Task: estimate the r²SCAN result for Sc3Ru2C3 (Cmcm).
Answer: formation energy -0.24 eV per atom

Task: estimate the r²SCAN result for Cs3LaF6 (P21/c).
Answer: volume 25.5 Å³ per atom

Task: estimate the HSE06 result for Rb4CO2(C2O4)2 (P2/m).
Answer: calculated band gap 4.60 eV

Q: What does r2SCAN+rVV10 give for CsMgFeS3 (C2/m)?
A: The calculated least direct gap is 1.29 eV.

Task: estimate the PBE result for MgMnO3 (R-3).
Answer: magnetic moment 0.00 μB per atom

In experiments on ZnPdF6 (R-3), the volume is 12.10 Å³/atom (diffraction).
Q: What does PBE give for ZnPdF6 (R-3) (compare: mixture)?
A: The volume in PBE is 13.09 Å³ per atom and the formation energy in PBE is -1.668 eV per atom.

Q: What does r²SCAN give for CsZnMnF6 (Imma)?
A: The formation energy is -2.87 eV per atom.

Q: What does r²SCAN give for K2Sr(O2)2 (I-42d)?
A: The magnetic moment is 0.00 μB per atom.

Experimentally, LaPO4 (P21/c) has an optical gap of 8.0 eV (host exciton creation energy near 10 K).
Q: What does HSE06 give for rhabdophane-type lanthanum(III) phosphate?
A: The calculated band gap is 7.04 eV.

Q: What does r²SCAN give for NaNbB3H (Cmcm)?
A: The magnetic moment is 0.00 μB per atom.

In experiments on NaB3O5 (P21/c), the volume is 11.12 Å³/atom (diffraction).
Task: estimate the r²SCAN result for sodium triborate (P21).
Answer: volume 9.8 Å³ per atom

Task: estimate the r²SCAN result for Ac2NiCoO6 (P4/mmm).
Answer: volume 11.8 Å³ per atom

Task: estimate the r2SCAN+U+rVV10 result for AgFeBr4 (P-42c).
Answer: density 4.27 g/cm³ and energy above competing phases 40 meV/atom

Experimentally, LiCoF4 (P21/c) has a volume of 10.61 Å³/atom (diffraction).
Q: What does r2SCAN+U give for LiCoF4 (Pnc2)?
A: The volume is 10.5 Å³ per atom.

Task: estimate the r2SCAN+rVV10 result for RbSc2Cl2F5 (I4/mmm).
Answer: formation energy -3.53 eV per atom

Task: estimate the DD-r2SCANH with spin-orbit coupling result for Rb3Bi2Br9 (P1).
Answer: excess of the least direct gap over the band gap by DD-r2SCANH 0.05 eV